GeBi2Te4, two-dimensional structure, strained +1% along both in-plane axes; HSE06@PBE; calculated Eg: 1.30 eV
cubic ordered CdS0.75Se0.25 in P-43m, cubic, [110] axis strained uniaxially by -1%; DFT-PBE; calculated Eg: 0.84 eV
cubic perovskite lead hafnate, at 4 gigapascals; HSE06@PBE; calculated Eg: 3.53 eV [experiment: PbHfO3 (perovskite, Pbam) at ambient pressure: band gap 3.4 eV (optical measurement)]
monoclinic ordered Pt2Ge0.25Si0.75 in P2/m, monoclinic; DFT (LDA); calculated Eg: 0.00 eV
α-MoO3 in Pnma; rev-vdW-DF2; calculated Eg: 1.76 eV [experiment: band gap 2.9 eV]
trigonal Si3Ge2Sn in P3m1, trigonal, [1-100] axis strained uniaxially by +1.5%; DFT (LDA); calculated Eg: 0.00 eV
trigonal Cd2ZnSe3 in P3m1, trigonal; r2SCAN+D3(BJ); calculated Eg: 1.14 eV [experiment: Cd2ZnSe3 (alloy, P63mc): band gap 1.99 eV (295 K, photoluminescence)]
B2 TiCu in Pm-3m; revPBE; calculated Eg: 0.00 eV
cubic Rb2WCl6 in Fm-3m, cubic; rev-vdW-DF2; calculated Eg: 0.00 eV
monoclinic BaGa2As2 in P2_1/c, monoclinic, (010) biaxial strain, ε = -3%; HSE06@PBE; calculated Eg: 1.65 eV
beta-Zn2V2O7 in C2/m, -3.6% uniaxial strain along [100]; PBE0; calculated Eg: 4.09 eV
trigonal Ba2CaTi3O9 in P-3m1, trigonal; DFT-r2SCAN; calculated Eg: 2.20 eV
hexagonal ordered WS1.5Se0.5 in P-6m2, hexagonal, P-6m2 configuration, 15% heteroatomic pairs; GFN1-xTB (tight binding) (remark: doubtful: it relaxed to a cell whose proportions differ from the given one's by over 8%); calculated Eg: 1.41 eV
CdSiSb2 in P4/mmm; PBE+SOC; calculated Eg: 0.00 eV
orthorhombic NbMo2WSe8 in Pmm2, orthorhombic, (010) biaxial strain, ε = +1.5%; rVV10; calculated Eg: 0.00 eV
tetragonal RbGaF4 in I-4m2, tetragonal, same cell size and shape as CsGaF4; HSE06@PBE; calculated Eg: 7.56 eV